Simulation summary

rhombohedral TiRuO3 (R3c) / PW91 / computed smallest direct gap: 0.452 eV
cubic ordered Ga0.75Al0.25N (P-43m), -0.5% uniaxial strain parallel to [111] / HSE06@PBE / computed band gap: 3.41 eV [observed: Ga0.75Al0.25N (alloy): optical gap 4.2 eV (film, nanostructure, 10 K, approximate absorption edge, waveguide layer in GaN quantum dot heterostructure, photoluminescence excitation)]
tetragonal Ba2TiTaO6 (P4/mmm), (110)-plane biaxial strain: -2% / DFT-PBE / density of states within about 0.2 eV of the Fermi level: 0.243 states/eV per atom / energy relative to the unstrained cell: 11.96 meV/atom / mean in-plane stress, positive in tension: -7.279 GPa
orthorhombic Ti2SnO6 (C222) / rigid-ion Morse (force field) / lowest optical phonon at the zone centre (negative if imaginary): 19.41 cm⁻¹
orthorhombic ordered Hf0.5Ti0.5Ge (Pmmn) / DFT-PBEsol / formation energy: -0.54 eV/atom
trigonal Cu2GaInO4 (P-3m1) / DFT-PBEsol / electron effective mass: 0.46 m_e
BaSrTiSnO6 (Pmmm), at 7.5 GPa / RPBE / computed smallest direct gap: 3.060 eV
tetragonal Ti2Pt2SiGe (P-4m2), -2.4% uniaxial strain parallel to [100] / DFT (r2SCAN) (remark: without LO-TO splitting) / highest zone-center phonon: 340 cm-1
orthorhombic AgLiTa2S6 (Cmmm), at p = 3 GPa / rev-vdW-DF2 / density of states within about 0.2 eV of the Fermi level: 0.216 states/eV per atom
MoSnS4, isolated sheet, same cell size and shape as ZrSnS4 / DFT-PBEsol / mean distance to the nearest neighbour: 2.435 Å / height between the outermost atoms: 2.770 Å / mean distance from the Mo site to its 6 nearest neighbours: 2.433 Å
monoclinic Bi2Sc2Se3Te3 (Cm) / PBE+rVV10L / computed smallest direct gap: 0.384 eV
orthorhombic Pb2BiTaO6 (Amm2) / DFT (r2SCAN) / formation energy: -1.83 eV/atom
orthorhombic tantalum pentoxide (Pmmn), (100)-plane biaxial strain: -1.5% / DFT-PBE / longest distance from Ta to its first shell of neighbours: 2.194 Å / strain normal to the (100) plane: 1.114 %
Mo2SSe2Te (P3m1), -1.5% biaxial strain in the (0001) plane / rSCAN / electron effective mass: 0.53 m_e
cubic BST50 (Fm-3m), uniaxial strain ∥ [111]: +3%, transverse dimensions constant / DFT-PBEsol (remark: without LO-TO splitting) / highest zone-center phonon: 751 cm-1
trigonal W2SSeTe2 (P3m1) / rev-vdW-DF2 / volume: 22.2 Å³/atom
rhombohedral Bi2AlFeO6 (R3), +1.5% uniaxial strain parallel to [0001] / DFT-PBEsol (remark: not the ground state) / magnetic moment: 0.50 μB/atom
orthorhombic zirconium silicate (P2_12_12) / rigid-ion Morse (force field) / volume: 10.5 Å³/atom [observed: ZrSiO4 (I41/amd): volume 10.90 Å³/atom (diffraction)]
monoclinic ordered Mo0.4W0.6 (C2/m) / PBE+SOC / density of states within about 0.2 eV of the Fermi level: 0.501 states/eV per atom
trigonal Cu2ZnSnO4 (P-3m1), (0001)-plane biaxial strain: +2.25% / DFT-PBEsol / computed band gap: 0.00 eV
orthorhombic WTiSi2 (Pmc2_1) / MACE-MPA-0 (machine-learned potential) (remark: doubtful: it relaxed to a cell whose proportions differ from the given one's by over 8%; without LO-TO splitting) / highest zone-center phonon: 411 cm-1
B2 RhAl (Pm-3m) / DFT-PBE / Poisson's ratio (Hill average): 0.300 / longitudinal speed of sound in a polycrystal: 6.275 km/s / transverse speed of sound in a polycrystal: 3.351 km/s / elastic Debye temperature: 467.4 K
orthorhombic FePtPdNi (Cmmm), (001)-plane biaxial strain: +1.5% / revPBE / magnetic moment: 1.07 μB/atom
rhombohedral Mg6ZnS7 (R-3m) / DFT-PBEsol / computed band gap: 1.83 eV